Simulation summary

## Be<sub>2</sub>Cd<sub>2</sub>Sn<sub>3</sub>PbAs<sub>8</sub> (C2)
r²SCAN results
mean atomic volume: 25.5 Å3/atom

## Mg<sub>2</sub>Pt<sub>3</sub>Pd<sub>8</sub> (P-1)
r²SCAN results
mean atomic volume: 15.1 Å3/atom

## Zr<sub>6</sub>C<sub>5</sub>O (C2/m)
PBEsol results
mean atomic volume: 12.6 Å3/atom

## KRbCdSiS<sub>4</sub> (I222)
SevenNet-l3i5+D3(BJ) (machine-learned potential) results
mean atomic volume: 24.6 Å3/atom

## Fe<sub>4</sub>CoPt (P2/m)
r²SCAN results
mean atomic volume: 12.5 Å3/atom

## Rb<sub>4</sub>KF<sub>5</sub> (I4/mmm)
PBEsol results
mean atomic volume: 21.4 Å3/atom

## VMoSi<sub>4</sub> (Cmme)
BEEF-vdW results
mean atomic volume: 13.2 Å3/atom

## In<sub>3</sub>GaAs<sub>2</sub>Sb<sub>2</sub> (Amm2)
PET-MAD-S 1.6+D3(BJ) (machine-learned potential) results
mean atomic volume: 29.6 Å3/atom

## Al<sub>4</sub>SnGeTe<sub>2</sub> (I-4)
BEEF-vdW results
mean atomic volume: 29.7 Å3/atom

## Mg<sub>4</sub>Cd<sub>4</sub>S<sub>4</sub>Te<sub>3</sub>Se (I4/mmm)
r2SCAN+D3(BJ) results
mean atomic volume: 22.4 Å3/atom

## Sr<sub>2</sub>Sn<sub>3</sub>O<sub>8</sub> (C2/m)
PBEsol results
mean atomic volume: 14.9 Å3/atom

## NaCuCd<sub>4</sub>In<sub>2</sub>S<sub>8</sub> (Amm2)
r²SCAN results
mean atomic volume: 24.6 Å3/atom

## ScFe<sub>6</sub>Ge<sub>4</sub> (R-3m)
r²SCAN results
remark: not the ground state
mean atomic volume: 13.7 Å3/atom

## rock-salt KCl (Fm-3m)
LDA results
mean atomic volume: 28.0 Å3/atom
expt.: volume 30.94 Å³/atom (diffraction)

## CaMgYZn (F-43m)
r²SCAN results
mean atomic volume: 25.9 Å3/atom

## ScHfIrCu (F-43m)
PBEsol results
mean atomic volume: 16.6 Å3/atom

## MgBePb<sub>2</sub>As<sub>4</sub> (I-4)
PBEsol results
mean atomic volume: 25.8 Å3/atom

## Ba<sub>2</sub>CuAg<sub>3</sub>O<sub>4</sub> (C2/m)
MACE-MPA-0 (machine-learned potential) results
mean atomic volume: 19.0 Å3/atom

## Mg<sub>4</sub>TeS<sub>3</sub> (Amm2)
SOGGA results
mean atomic volume: 25.6 Å3/atom

## ZnHf<sub>2</sub>O<sub>5</sub> (Cmcm)
MACE-MPA-0 (machine-learned potential) results
mean atomic volume: 13.8 Å3/atom

## BaSbAsO6 (P312)
PBEsol results
mean atomic volume: 14.6 Å3/atom

## TiCu3Al2 (P63/mmc)
PBEsol results
mean atomic volume: 13.4 Å3/atom

## BaMgO<sub>2</sub> (P4/nmm)
HSE06 results
mean atomic volume: 15.0 Å3/atom

## ZrTi3Si4O16 (C2)
r²SCAN results
mean atomic volume: 9.1 Å3/atom